WC run on Na4Y2ScInS8 (C2/m), +3% biaxial strain in the (100) plane, other dimensions held finished: calculated energy gap = 1.03 eV
v2-sregTM run on Fe5Si (iron silicide) (P-3m1, no. 164), biaxially strained by +0.5% in the (0001) plane finished: calculated energy gap = 0.00 eV
r2SCAN+SOC run on intermetallic Ag5Au2 (I4/mmm, no. 139) finished: calculated energy gap = 0.00 eV
PBE0 run on AuTaBr6 (gold tantalum bromide) (R-3, no. 148) finished: calculated energy gap = 2.33 eV
LAK run on monoclinic AlNbO4 (C2/m), +1.5% shear strain between [100] and [010] finished: calculated energy gap = 4.25 eV
DFT-PBEsol run on Mn2O7P2 (P2_1/c, no. 14) finished: calculated energy gap = 1.71 eV
PBEsol+SOC run on SmMn2Ga2 (I4/mmm) (remark: not the ground state) finished: calculated energy gap = 0.00 eV
AM05 run on Ge2Ir3Si2Zr (Pm, no. 6) finished: calculated energy gap = 0.00 eV
optB88-vdW run on NaHg2GaS4 (Fmm2) finished: calculated energy gap = 0.98 eV
DFT-PBEsol run on ScCr2Si2 (scandium chromium silicide) (I4/mmm, no. 139) (remark: not the ground state) finished: calculated energy gap = 0.00 eV
PBEsol+SOC run on ZrCo6Si6 (zirconium cobalt silicide) (P6/mmm, no. 191), sheared by +1.12% between the [1-100] and [0001] axes finished: calculated energy gap = 0.00 eV
mBEEF run on CsCl-type AlRh finished: calculated energy gap = 0.00 eV
rev-vdW-DF2 run on PtSe3TaTe (Cm, no. 8) finished: calculated energy gap = 0.00 eV
DFT-PBEsol run on intermetallic Mn3Pt (Pm-3m, no. 221) (remark: not the ground state) finished: calculated energy gap = 0.00 eV; vs expt.: Mn3Pt (cubic L1_2, Pm-3m): band gap 0 eV (metallic, no gap)
GW (G0W0 from r2SCAN) run on C3H6CrN2O6 (P2_1/m, no. 11) finished: calculated energy gap = 3.98 eV
DFT-HSE06 run on MgZn2Cl6 (magnesium zinc chloride) (C2/m, no. 12), biaxially strained by -2.25% in the (001) plane finished: calculated energy gap = 5.96 eV
DFT-HSE06 run on Au4Si (gold silicide) (I-42m, no. 121) finished: calculated energy gap = 0.00 eV
HSE06+D3(BJ) run on 3R-CS2Ta2, biaxially strained by +3% in the (0001) plane finished: calculated energy gap = 0.00 eV
DFT-HSE06 run on AuBi2CuO2Se2 (P-4m2, no. 115) finished: calculated energy gap = 0.90 eV
DFT-HSE06 run on ZnCdSe4 (zinc cadmium selenide) (P2_1/c, no. 14), sheared by +2.25% between the [001] and [010] axes finished: calculated energy gap = 1.57 eV
DFT-PBEsol run on SrLaZn2Si2 (strontium lanthanum zinc silicide) (P-3m1, no. 164), +2.25% biaxial strain in (0001), no Poisson relaxation finished: calculated energy gap = 0.00 eV
r2SCAN+D3(BJ) run on Ag2BaSe2SnTe2 (Fmm2, no. 42) finished: calculated energy gap = 0.31 eV
DFT-r2SCAN run on intermetallic Ni3Au2Ga2 (R-3m, no. 166) finished: calculated energy gap = 0.00 eV
WC run on PbSnTe2 (lead tin telluride) (P4/mmm, no. 123) (remark: doubtful: the gap is so narrow that the bands may be crossed or inverted) finished: calculated energy gap = 0.03 eV